DFT (PBEsol) run on rhombohedral Co2 Ir1 Rh1 in R3̄m, No. 166 finished: lattice constant a = 2.618 Å, lattice constant c = 24.90 Å, density = 13.92 g/cm³, mean distance to the nearest neighbour = 2.565 Å
DFT (PBEsol) run on tetragonal Bi2 O2 Se1 in I4/mmm, No. 139, +3% uniaxial strain along [001] finished: lattice constant a = 3.853 Å, lattice constant c = 12.51 Å, density = 9.457 g/cm³, mean distance to the nearest neighbour = 2.512 Å, shortest distance from Se to its first shell of neighbours = 3.286 Å, longest distance from Se to its first shell of neighbours = 3.853 Å; vs measured: unstrained Bi2 O2 Se1 (tetragonal layered, I4/mmm): a = 3.88, c = 12.16 Å
DFT (PBEsol) run on tetragonal Ca1 O6 Ru2 Sr1 in I4̄2m, No. 121 finished: lattice constant a = 5.422 Å, lattice constant c = 7.860 Å, density = 6.121 g/cm³, mean distance to the nearest neighbour = 2.065 Å, shortest distance from O to its first shell of neighbours = 1.965 Å, longest distance from O to its first shell of neighbours = 1.973 Å
DFT (PBEsol) run on hexagonal Co5 Ge3 Ni2 Si1 in P6̄m2, No. 187, at 12 GPa finished: lattice constant a = 3.822 Å, lattice constant c = 9.560 Å, density = 9.034 g/cm³, mean distance to the nearest neighbour = 2.266 Å, shortest distance from Si to its first shell of neighbours = 2.207 Å, longest distance from Si to its first shell of neighbours = 2.499 Å
DFT (PBE) run on orthorhombic Ge1 O3 Sn1 in Amm2, No. 38 finished: lattice constant a = 4.003 Å, lattice constant b = 5.810 Å, lattice constant c = 5.915 Å, density = 5.778 g/cm³, mean distance to the nearest neighbour = 1.983 Å, shortest distance from Sn to its first shell of neighbours = 2.014 Å
PBE+U run on orthorhombic Ag2 F7 Fe1 Mg1 in Ima2, No. 46 finished: lattice constant a = 10.46 Å, lattice constant b = 7.866 Å, lattice constant c = 7.401 Å
DFT (PBE) run on monoclinic La1 O6 Sc2 Y1 in Pm, No. 6 finished: lattice constant a = 6.163 Å, lattice constant b = 3.639 Å, lattice constant c = 6.199 Å, density = 4.955 g/cm³, mean distance to the nearest neighbour = 2.129 Å, β of the conventional cell = 94.15 °
DFT (PBEsol) run on CdZnS2 in P3m1, +2% biaxial strain in the (0001) plane finished: lattice constant a = 4.011 Å, lattice constant c = 12.85 Å, density = 4.490 g/cm³, mean distance to the nearest neighbour = 2.398 Å, shortest distance from Cd to its first shell of neighbours = 2.492 Å, longest distance from Cd to its first shell of neighbours = 2.516 Å
PBE+U run on monoclinic Co7 O8 Zn1 in Cm, No. 8 finished: lattice constant a = 11.30 Å, lattice constant b = 6.547 Å, lattice constant c = 5.274 Å, β of the conventional cell = 90.00 °
r2SCAN meta-GGA run on hexagonal Ge3 N8 Sn3 in P6̄, No. 174 finished: lattice constant a = 8.444 Å, lattice constant c = 3.250 Å, density = 5.677 g/cm³, mean distance to the nearest neighbour = 1.896 Å
DFT (PBEsol) run on Zr4WC5 in R-3m, +2.4% uniaxial strain along [0001] finished: lattice constant a = 3.230 Å, lattice constant c = 40.81 Å, density = 8.224 g/cm³, mean distance to the nearest neighbour = 2.290 Å, shortest distance from W to its first shell of neighbours = 2.221 Å, longest distance from W to its first shell of neighbours = 2.221 Å
DFT (PBEsol) run on orthorhombic As2 O5 in Fdd2, No. 43, -1.2% biaxial strain in the (100) plane finished: lattice constant a = 8.698 Å, lattice constant b = 17.53 Å, lattice constant c = 5.598 Å, density = 3.576 g/cm³, mean distance to the nearest neighbour = 1.682 Å, shortest distance from As to its first shell of neighbours = 1.624 Å; vs measured: unstrained As2 O5 (phase not stated): density = 4.32 g/cm³ (amorphous powder)
DFT (PBE) run on rhombohedral Ag2 Au5 in R3̄m, No. 166, +1.5% biaxial strain in the (0001) plane finished: lattice constant a = 2.962 Å, lattice constant c = 50.08 Å, density = 15.72 g/cm³, mean distance to the nearest neighbour = 2.925 Å, shortest distance from Au to its first shell of neighbours = 2.917 Å, longest distance from Au to its first shell of neighbours = 2.962 Å
PBE+D3(BJ) run on CuInCl4 in P2/m finished: lattice constant a = 5.766 Å, lattice constant b = 3.717 Å, lattice constant c = 6.389 Å, density = 3.884 g/cm³, mean distance to the nearest neighbour = 2.527 Å, β of the conventional cell = 91.57 °
DFT (PBE) run on TiGeSi2N4O2 in P1, +1% uniaxial strain along [010] finished: lattice constant a = 5.089 Å, lattice constant b = 5.566 Å, lattice constant c = 5.515 Å, density = 3.173 g/cm³, mean distance to the nearest neighbour = 1.714 Å, shortest distance from Ge to its first shell of neighbours = 1.790 Å
DFT (PBE) run on cubic ZnS, at 3 GPa finished: lattice constant a = 5.376 Å, density = 4.165 g/cm³, mean distance to the nearest neighbour = 2.328 Å; vs measured: ZnS (cubic, F-43m) at ambient pressure: a = 5.409 Å; ZnS (sphalerite, F-43m) at ambient pressure: density = 4 g/cm³ (298 K)
DFT (PBEsol) run on monoclinic Hf3 O2 Zr3 in C2, No. 5, +2% biaxial strain in the (001) plane finished: lattice constant a = 9.796 Å, lattice constant b = 5.658 Å, lattice constant c = 5.044 Å, density = 9.991 g/cm³, mean distance to the nearest neighbour = 2.245 Å, longest distance from O to its first shell of neighbours = 2.279 Å
DFT (PBE) run on RbAsF6 in R-3 (remark: doubtful) finished: lattice constant a = 5.733 Å, lattice constant c = 15.71 Å
PBE+D3(BJ) run on monoclinic Hf1 Pt1 S2 Se2 in Pm, No. 6 finished: lattice constant a = 5.789 Å, lattice constant b = 3.651 Å, lattice constant c = 5.944 Å, density = 7.873 g/cm³, mean distance to the nearest neighbour = 2.479 Å, β of the conventional cell = 90.86 °
DFT (PBEsol) run on HfSiC2 in P63mc, -1.5% uniaxial strain along [11-20] finished: lattice constant a = 3.338 Å, lattice constant c = 10.78 Å, density = 7.429 g/cm³, mean distance to the nearest neighbour = 1.940 Å, shortest distance from Si to its first shell of neighbours = 1.855 Å, longest distance from Si to its first shell of neighbours = 2.004 Å
r2SCAN meta-GGA run on monoclinic Cd5 S5 Se1 Zn1 in P2, No. 3, -1.5% uniaxial strain along [001] finished: lattice constant a = 5.872 Å, lattice constant b = 5.885 Å, lattice constant c = 9.085 Å, density = 4.834 g/cm³, mean distance to the nearest neighbour = 2.471 Å, shortest distance from Zn to its first shell of neighbours = 2.347 Å
DFT (PBE) run on orthorhombic Fe1 Li1 Y1 in Pnma, No. 62 finished: lattice constant a = 7.213 Å, lattice constant b = 3.986 Å, lattice constant c = 16.28 Å
PBE+D3(BJ) run on Hf2ZrSe6 in P-3m1, +1.6% biaxial strain in the (0001) plane finished: lattice constant a = 3.781 Å, lattice constant c = 18.08 Å, density = 6.839 g/cm³, mean distance to the nearest neighbour = 2.685 Å, shortest distance from Zr to its first shell of neighbours = 2.694 Å, longest distance from Zr to its first shell of neighbours = 2.694 Å
DFT (PBE) run on tetragonal Cl1 I2 K1 Sn1 in P4/mmm, No. 123, at 4 GPa finished: lattice constant a = 5.931 Å, lattice constant c = 5.234 Å, density = 4.032 g/cm³, mean distance to the nearest neighbour = 3.024 Å, mean distance from the K site to its 12 nearest neighbours = 4.035 Å
DFT (PBE) run on Pd2InSb in Pmma, +1% biaxial strain in the (010) plane finished: lattice constant a = 5.682 Å, lattice constant b = 4.113 Å, lattice constant c = 7.179 Å, density = 8.896 g/cm³, mean distance to the nearest neighbour = 2.765 Å, shortest distance from Sb to its first shell of neighbours = 2.753 Å
DFT (PBE) run on ZnSiO3 in C2/m finished: lattice constant a = 12.31 Å, lattice constant b = 2.855 Å, lattice constant c = 5.818 Å, density = 4.775 g/cm³, mean distance to the nearest neighbour = 1.776 Å, β of the conventional cell = 105.7 °; vs measured: ZnSiO3 (amorphous): density = 3.86 g/cm³ (glass)
DFT (PBE) run on orthorhombic Co2 Ti1 V1 in Pmm2, No. 25, -1.2% biaxial strain in the (001) plane finished: lattice constant a = 2.671 Å, lattice constant b = 4.102 Å, lattice constant c = 4.489 Å, density = 7.314 g/cm³, mean distance to the nearest neighbour = 2.474 Å, shortest distance from Ti to its first shell of neighbours = 2.474 Å
DFT (PBEsol) run on ScGeSe2I in I-4m2, -1.6% biaxial strain in the (001) plane finished: lattice constant a = 4.147 Å, lattice constant c = 16.71 Å, density = 4.650 g/cm³, mean distance to the nearest neighbour = 2.654 Å, shortest distance from Se to its first shell of neighbours = 2.546 Å, longest distance from Se to its first shell of neighbours = 2.701 Å
DFT (PBE) run on rhombohedral Ge5 Si3 Sn2 in R3m, No. 160, +0.75% uniaxial strain along [0001] finished: lattice constant a = 4.131 Å, lattice constant c = 51.14 Å, density = 4.514 g/cm³, mean distance to the nearest neighbour = 2.483 Å, shortest distance from Sn to its first shell of neighbours = 2.602 Å, longest distance from Sn to its first shell of neighbours = 2.694 Å
r2SCAN meta-GGA run on cubic perovskite BaTiO₃ finished: lattice constant a = 3.998 Å, density = 6.061 g/cm³, mean distance to the nearest neighbour = 2.164 Å, shortest distance from Ba to its first shell of neighbours = 2.827 Å, longest distance from Ba to its first shell of neighbours = 2.827 Å; vs measured: a = 4.031 Å (cubic), density = 6.017 g/cm³ (cubic, above 393 K)
DFT (PBEsol) run on orthorhombic Al4 Co2 Rh1 Ru1 in Pmm2, No. 25 finished: lattice constant a = 2.927 Å, lattice constant b = 4.096 Å, lattice constant c = 16.36 Å, density = 7.277 g/cm³, mean distance to the nearest neighbour = 2.477 Å, shortest distance from Co to its first shell of neighbours = 2.419 Å
DFT (PBE) run on orthorhombic Pb4 Pt1 Rh1 in Cmme, No. 67, -1% uniaxial strain along [100] finished: lattice constant a = 5.840 Å, lattice constant b = 9.845 Å, lattice constant c = 9.868 Å, density = 13.19 g/cm³, mean distance to the nearest neighbour = 2.945 Å, shortest distance from Pt to its first shell of neighbours = 2.920 Å